When ScCrO₂(OH)₂ in No. 43 is calculated with HSE06, the formation energy is -2.27 eV/atom.
When Li6NBr3 (Fm-3m) is measured, the volume is 17.59 Å³/atom (diffraction). When Li₆NBr₃ in No. 87 is calculated with r2SCAN, the average volume per atom is 17.7 A^3/atom.
We ran r²SCAN+U+rVV10 on LuMnFeO₄ in No. 160 and found that its calculated minimum direct band gap is 1.38 eV.
When LiAl(CO₃)₂ in No. 148 is calculated with HSE06, the calculated VBM–CBM gap is 6.80 eV.